* CoCuGe2 in Pmn21, Pd substituting for Co, 12.5% Pd: DFT-PBEsol lattice constant a 3.515 Å, lattice constant b 5.352 Å, lattice constant c 5.828 Å, mean distance from the doped site to its 10 nearest neighbours 2.645 Å, change in volume per atom 1.755 %
* NiO3Sb in R3, Cl substitutional on O (site 2 of 2), 1 out of 24: DFT-PBE lattice constant a 5.373 Å, lattice constant c 14.99 Å, mean distance from the doped site to its 4 nearest neighbours 2.605 Å, change in volume per atom 5.057 %
* HfO8Zr3 in Pmm2, Nb substitutional on Zr (site 2 of 2), 1 out of 6: DFT-PBEsol lattice constant a 3.572 Å, lattice constant b 7.139 Å, lattice constant c 5.146 Å, mean distance from the doped site to its 4 nearest neighbours 2.000 Å, change in volume per atom -0.497 %
* MgPb2S2Se in C2/m: DFT-PBE lattice constant a 7.152 Å, lattice constant b 12.52 Å, lattice constant c 4.069 Å
* HfSnSi2O8 in I-4m2: DFT (r2SCAN) lattice constant a 6.526 Å, lattice constant c 6.011 Å
* Al4GaP5 in Cm, C substitutional on P (site 3 of 5), 1 out of 15: DFT-PBEsol lattice constant a 6.620 Å, lattice constant b 3.825 Å, lattice constant c 15.72 Å, mean distance from the doped site to its 4 nearest neighbours 2.002 Å, change in volume per atom -3.418 %
* AlC3Ti2W2 in P3m1, Ge substitutional on Al (next to 6 Al and 6 Ti), x_Ge = 16.7%: DFT (r2SCAN) lattice constant a 3.052 Å, lattice constant c 23.58 Å, mean distance from the doped site to its 12 nearest neighbours 2.934 Å, change in volume per atom -0.293 %
* B4Co2Mo in Immm: DFT-PBE lattice constant a 3.024 Å, lattice constant b 3.068 Å, lattice constant c 12.45 Å, density 7.394 g/cm³, mean distance to the nearest neighbour 1.938 Å, shortest distance between two atoms 1.789 Å [measured: a = 3.013, b = 3.072, c = 12.524 Å (single crystal, 293 K, single-crystal X-ray diffraction, on the paper's own axes)]
* Nb2W2Mo in I4/mmm: DFT (LDA) lattice constant a 3.169 Å, lattice constant c 15.93 Å
* matlockite-type BaFI in P4/nmm: DFT-PBE lattice constant a 4.637 Å [measured: a = 4.654, c = 7.962 Å (PbFCl type, single crystal, X-ray diffraction)]
* Al4CuPt in I422, Cd substitutional on Al, 1 out of 16: DFT (LDA) lattice constant a 6.080 Å, lattice constant c 4.920 Å, mean distance from the doped site to its 15 nearest neighbours 3.001 Å, change in volume per atom 1.232 %
* Al3Ga2InN6 in Cm, Zn substitutional on In, 1 out of 4: DFT-PBEsol lattice constant a 16.65 Å, lattice constant b 3.163 Å, lattice constant c 5.185 Å, mean distance from the doped site to its 4 nearest neighbours 2.009 Å, change in volume per atom -1.259 %
* Mo2S3Se3W in Cm, P substitutional on S (site 2 of 3), x_P = 11.1%: PBE+D3(BJ) lattice constant a 12.34 Å, lattice constant b 3.232 Å, lattice constant c 9.653 Å, mean distance from the doped site to its 3 nearest neighbours 2.432 Å, change in volume per atom -1.111 %
* FePd in R-3m, Mn substitutional on Fe, 1 out of 16: DFT-PBEsol lattice constant a 2.677 Å, lattice constant c 12.86 Å, mean distance from the doped site to its 12 nearest neighbours 2.689 Å, change in volume per atom 0.497 %
* RbSO2F in P21/m: DFT-PBEsol lattice constant a 4.727 Å, lattice constant b 5.928 Å, lattice constant c 7.114 Å, density 2.931 g/cm³, mean distance to the nearest neighbour 1.832 Å, β of the conventional cell 106.7 ° [measured: a = 7.175, b = 5.859, c = 4.842 Å (on the paper's own axes)]
* AsIn2P in P-4m2, Te substitutional on P, 1 out of 8: DFT-PBEsol lattice constant a 4.274 Å, lattice constant c 6.041 Å, mean distance from the doped site to its 4 nearest neighbours 2.883 Å, change in volume per atom 3.201 %
* Se4SnTa in P-3m1: PBE+D3(BJ) lattice constant a 3.645 Å, lattice constant c 12.14 Å
* GaIn3Sb4 in Cm: DFT-PBE lattice constant a 15.32 Å, lattice constant b 4.629 Å, lattice constant c 7.990 Å, density 5.367 g/cm³, mean distance to the nearest neighbour 2.785 Å, β of the conventional cell 100.1 °
* Ge4Sn in C2/m: DFT-PBE lattice constant a 13.92 Å, lattice constant b 4.203 Å, lattice constant c 10.28 Å, β of the conventional cell 119.2 °
* D023 Al3Zr in I4/mmm: DFT-PBEsol lattice constant a 3.987 Å, lattice constant c 17.18 Å, density 4.188 g/cm³, mean distance to the nearest neighbour 2.820 Å, shortest distance between two atoms 2.819 Å [measured: a = 3.999, c = 17.283 Å (diffraction), density = 4.1 g/cm³ (tetragonal)]
* GeN2OSi in P1: DFT (r2SCAN) lattice constant a 2.978 Å, lattice constant b 4.774 Å, lattice constant c 5.301 Å
* AlC2InTi6 in P4/mmm: DFT-PBEsol lattice constant a 4.170 Å, lattice constant c 8.332 Å
* HfN3Ti2 in P-3m1: DFT-PBEsol lattice constant a 3.060 Å, lattice constant c 7.425 Å, density 8.723 g/cm³, mean distance to the nearest neighbour 2.143 Å, shortest distance between two atoms 2.119 Å
* Al2HgS4 in Fd-3m, Co substitutional on Al, x_Co = 25%: DFT-PBE lattice constant a 10.28 Å, mean distance from the doped site to its 6 nearest neighbours 2.331 Å, change in volume per atom -3.439 %